At the DFT-PBEsol level, LiCo2Ge (space group #225) shows a volume of 11 Å³ per atom. When LiCo2Ge (Fm-3m) is measured, the volume is 11.41 Å³/atom (diffraction).
According to WC, BaWSe4 (space group #141) has a calculated band gap of 1.0 eV.
At the PET-OMAD-S (machine-learned potential) level, RbAlPH (space group P63mc) (+3% biaxial strain in the (0001) plane, other dimensions held) shows a lowest optical phonon at the zone centre (negative if imaginary) of 57.13 cm⁻¹.
At the DFT-PBEsol level, BaAlIn2Ge (space group Imm2) shows a density of states within about 0.2 eV of the Fermi level of 0.328 states/eV per atom, a shear modulus (Hill average) of 23.56 GPa, a Young's modulus (Hill average) of 60.70 GPa, a Drude plasma energy (mean over directions) of 4.261 eV, a resistivity times mean free path, ρλ (mean over directions) of 22.35 10⁻¹⁶ Ω m² and a Poisson's ratio (Hill average) of 0.288.
According to TASK, Cr2Ru3Ir3 (space group Fmmm) (remark: doubtful) has a magnetic moment of 0.3 μB per atom.
At the DD-r2SCANH level, Rb2K2Sr3CaSb4 (space group Fmm2) shows a calculated band gap of 2.4 eV.
At the MACE-MPA-0 (machine-learned potential) level, KY2NbO6 (space group #146) shows a shear modulus (Hill average) of 44.75 GPa, a Young's modulus (Hill average) of 116.7 GPa, an elastic constant C11 of 183.9 GPa, an elastic constant C12 of 89.88 GPa, an elastic constant C13 of 54.40 GPa and an elastic constant C33 of 144.0 GPa.
According to DFT-PBEsol, NiNbAl2 (space group P4/mmm) has a volume of 14 Å³ per atom.
According to GW (G0W0@r2SCAN), Ga2SeTe2 (space group #9) (-1.5% biaxial strain in the (010) plane, other dimensions held) has a calculated smallest direct gap of 2.098 eV. Experimentally, unstrained Ga2SeTe2 (defect zincblende with ordered vacancy planes, F-43m) has a band gap of 1.22 eV (optical transmission and reflectance).
At the DFT-PBEsol level, niobia (space group #43) (remark: doubtful) shows a volume of 24 Å³ per atom. Experiment gives Nb2O5 (C2/c) a volume of 11.91 Å³/atom (diffraction).
According to PET-OMAD-S (machine-learned potential), YZn2Ge (space group #123) (+1.6% biaxial strain in the (001) plane) (remark: without LO-TO splitting) has a highest zone-center phonon of 216 cm⁻¹.
According to DFT (LDA), HfPdSi (space group C2/m) (remark: doubtful: it includes the strain energy of another functional's geometry) has a formation energy of -0.9 eV per atom.
According to r2SCAN+D3(BJ), α-vanadia (remark: doubtful) has a lattice constant c of 4.272 Å. Experiment gives V2O5 (Pmmn) a = 3.571, b = 11.544, c = 4.383 Å (diffraction, on the paper's own axes).
At the DFT (LDA) level, V3Ni2 (space group #139) (+2% uniaxial strain along [001], other dimensions held) shows a density of states within about 0.2 eV of the Fermi level of 0.932 states/eV per atom.
At the DFT-PBEsol level, BaMgAu2Zn2 (space group #164) (remark: doubtful) shows a resistivity from phonons at 300 K (along c) of 75.24 μΩ cm.
At the WC level, nickel disulphide (space group #58) (on the lattice of NiSe2) shows a density of states within about 0.2 eV of the Fermi level of 0.867 states/eV per atom.